GeSiTi (space group Fdd2), external pressure of 1.5 GPa by DFT-PBEsol -> density of states within about 0.2 eV of the Fermi level 0.369 states/eV per atom
EuRb2Tl7 (space group Cmcm) by PBE+U -> volume 36.2 Å³ per atom
AsO8PSc2 (space group I-4m2), (001) plane strained biaxially by -0.75% by DFT-r2SCAN -> lattice constant a 6.629 Å, lattice constant c 5.997 Å, density 4.081 g/cm³, mean distance to the nearest neighbour 1.700 Å, shortest distance from Sc to its first shell of neighbours 2.095 Å, longest distance from Sc to its first shell of neighbours 2.343 Å
HfSnSSe3 (space group P3m1) by DFT (LDA) (remark: doubtful: the gap is so narrow that the bands may be inverted) -> hole mass (harmonic mean over directions) 0.270 m_e
HfRe2Si2Zr (space group P-62m) by revTPSS (remark: doubtful: it includes the strain energy of another functional's geometry) -> energy of formation -0.85 eV per atom
AlSb (aluminium antimonide), uniaxially strained by -3% along [111] by DFT-PBEsol -> theoretical smallest direct gap 1.175 eV [experiment: unstrained AlSb (zincblende, F-43m): smallest direct gap = 2.22 eV (298 K, electroreflectance)]
PtS2Se2Sn (space group P-3m1) by rev-vdW-DF2 -> volume 22.4 Å³ per atom
hexagonal hafnium diboride, +1.6% uniaxial deformation along [0001], cell otherwise fixed by DFT-r2SCAN -> mean distance to the nearest neighbour 2.049 Å, shortest distance from Hf to its first shell of neighbours 2.529 Å, longest distance from Hf to its first shell of neighbours 2.529 Å
NbW2 (space group I4/mmm) by PBE+SOC -> density of states within about 0.2 eV of the Fermi level 0.399 states/eV per atom, mean Fermi velocity 7.908 10⁵ m/s
BaO3Ta (space group Pm-3m) by DFT-PBEsol -> shear modulus (Hill average) 100.5 GPa, Young's modulus (Hill average) 257.4 GPa, elastic constant C11 386.2 GPa, elastic constant C12 99.89 GPa, elastic constant C44 79.09 GPa, Poisson's ratio (Hill average) 0.280
Co2Fe3V3 (space group P-4m2), (001) plane strained biaxially by +0.5% by DFT-PBEsol -> volume 11.4 Å³ per atom
Co5La (space group Cccm), uniaxially strained by -3.6% along [010] by DFT (LDA) -> volume 13.1 Å³ per atom [experiment: unstrained Co5La (P6/mmm): volume = 14.96 Å³/atom (diffraction)]
AgFeLiTe2 (space group C2/m), external pressure of 6 GPa by SCAN (remark: not the ground state) -> density of states within about 0.2 eV of the Fermi level 0.348 states/eV per atom, spin polarisation near the Fermi level -21.88 %, largest spin moment on one atom 2.899 μB
Br2InP2V (space group P-6m2), (0001) plane strained biaxially by -0.5% by DFT (LDA) -> density of states within about 0.2 eV of the Fermi level 0.569 states/eV per atom, energy relative to the unstrained cell 0.469 meV/atom, mean in-plane stress, positive in tension -0.687 GPa
CdSm2YZn4 (space group R-3m) by DFT-PBE -> net moment 1.50 μB per atom
Au2O4RbTl (space group Amm2) by MACE-MPA-0+D3(BJ) (machine-learned potential) (remark: doubtful: it relaxed to a cell whose proportions differ from the given one's by over 8%) -> energy of formation -0.67 eV per atom